monoclinic MnCaCsCl6 (C2, no. 5)
functional: r2SCAN
largest atomic spin magnetic moment: 3.761 μ_B

theta-Al2O3 (C2/m, no. 12), Nb_Al (6-fold site), 1-in-12 replacement
functional: r2SCAN+rVV10
remark: doubtful: differences from other cells or methods may come from unequal k-meshes, smearings or other settings
largest atomic spin magnetic moment: 1.105 μ_B

orthorhombic Mn4Li8Br15Cl (Imm2, no. 44)
functional: TPSS
largest atomic spin magnetic moment: 4.477 μ_B

tetragonal Ni2NbHfSi4 (P4mm, no. 99)
functional: HSE06
remark: doubtful
largest atomic spin magnetic moment: 0.588 μ_B

VNbO4 (I41/a), (001) surface, 5.1 Å film
functional: HISS
largest atomic spin magnetic moment: 1.583 μ_B

monoclinic Ga2Cr2Se3S3 (Cm, no. 8)
functional: rev-vdW-DF2
largest atomic spin magnetic moment: 2.899 μ_B
enthalpy of mixing ΔH_mix from the Cmc21 end members CrGaSe3 and CrGaS3: 10.01 meV per atom

tetragonal MnKCl3 (I4/mcm, no. 140)
functional: LDA
largest atomic spin magnetic moment: 4.255 μ_B
observed: MnKCl3 (β, Pnma): ordered moment 3.78 μB (for Mn, spiral magnetic structure)

c-BN, Pd_B, 1-in-27 replacement
functional: r2SCAN
remark: doubtful
largest atomic spin magnetic moment: 0.967 μ_B

orthorhombic Mn3Cs2Se4 (Ibam, no. 72)
functional: r2SCAN
remark: not the ground state
largest atomic spin magnetic moment: 4.507 μ_B

γ-Ni2SiO4
functional: vdW-DF
largest atomic spin magnetic moment: 1.570 μ_B
observed: Ni2SiO4 (Pnma): ordered moment 2.03 μB (for Ni, 2 K, neutron powder diffraction)

MgSiO3 ilmenite, Re_Si, 1-in-8 replacement
functional: HSE06
remark: doubtful: differences from other cells or methods may come from unequal k-meshes, smearings or other settings
largest atomic spin magnetic moment: 1.713 μ_B

InNiO3 (R3c)
functional: PBEsol
remark: doubtful: the moment doesn't fit the electron count, so bands are partly filled on this k-mesh
largest atomic spin magnetic moment: 0.717 μ_B

CrGaSe3 (P21/m), sheet, 2 layers
functional: LDA
largest atomic spin magnetic moment: 3.152 μ_B

trigonal Ho2CN2O2 (P-3m1, no. 164)
functional: r2SCAN
largest atomic spin magnetic moment: 3.930 μ_B

orthorhombic MoNiO4 (Cmcm, no. 63), (110) surface plane, 14.1 Å thick film
functional: r2SCAN
largest atomic spin magnetic moment: 1.711 μ_B

hexagonal La2O3 (P-3m1), Ge substituting for O (6-fold site), 1 in 18
functional: PBEsol
remark: doubtful: two programs disagree under PBEsol
largest atomic spin magnetic moment: 0.621 μ_B

Mn2GeO4, (010) film, about 14 Å thick, with Co for the outermost Mn
functional: HSE06
largest atomic spin magnetic moment: 4.352 μ_B

tetragonal Tl9GdTe6 (I4/m, no. 87)
functional: v2-sregTM
largest atomic spin magnetic moment: 6.783 μ_B

H2MnOCl2 (Pnma)
functional: HLE17
largest atomic spin magnetic moment: 4.642 μ_B

monoclinic ZnMnCr2F8 (C2/m, no. 12), (100) surface plane, 10.2 Å thick film
functional: vdW-DF2
remark: not the ground state
largest atomic spin magnetic moment: 4.541 μ_B

V5S8 (C2/m)
functional: HSE06
largest atomic spin magnetic moment: 1.956 μ_B
observed: ordered moment 1.5 μB (for V, neutron diffraction)

PtPd5Ag4 (P4/mmm), Ni substituting for Pd (site 1 of 3), 1 in 20
functional: r2SCAN
largest atomic spin magnetic moment: 0.958 μ_B

monoclinic VY2O5 (C2/c, no. 15)
functional: r2SCAN+rVV10
largest atomic spin magnetic moment: 0.750 μ_B

monoclinic Zn3CdMg3O7 (Cm, no. 8), neutral Va_Mg (site 1 of 3), 28 atoms/cell
functional: r2SCAN
largest atomic spin magnetic moment: 0.460 μ_B

double perovskite RhZnLa2O6, (010) surface plane, 8.5 Å thick film
functional: r2SCAN
largest atomic spin magnetic moment: 0.526 μ_B

GaMn3, (10-10) thin film, thickness ~9 Å, Zn replacing the outermost Ga atoms
functional: HSE06
largest atomic spin magnetic moment: 3.785 μ_B

CrAsSe (P213), neutral H interstitial, 24-atom cell
functional: r2SCAN+rVV10
remark: doubtful: the result may have an error that comes from the set-up or the analysis
largest atomic spin magnetic moment: 3.053 μ_B

cubic double perovskite NbCrSr2O6
functional: PBEsol+U
remark: not the ground state
largest atomic spin magnetic moment: 2.431 μ_B

SiO2 (P1), Nb substituting for Si (site 2 of 4), 5% Nb
functional: PBEsol
remark: doubtful: differences from other cells or methods may come from unequal k-meshes, smearings or other settings
largest atomic spin magnetic moment: 0.429 μ_B

monoclinic V2MgO2F6 (C2, no. 5)
functional: PBEsol
largest atomic spin magnetic moment: 0.850 μ_B

orthorhombic GdLiO2 (Pnma, no. 62), (100) surface plane, 11.3 Å thick film
functional: PBEsol+SOC
largest atomic spin magnetic moment: 6.732 μ_B
maximum on-site orbital magnetic moment (absolute value): 0.021 μ_B

tetragonal OsRb2Cl4Br2 (I4/mmm, no. 139)
functional: HSE06
largest atomic spin magnetic moment: 1.573 μ_B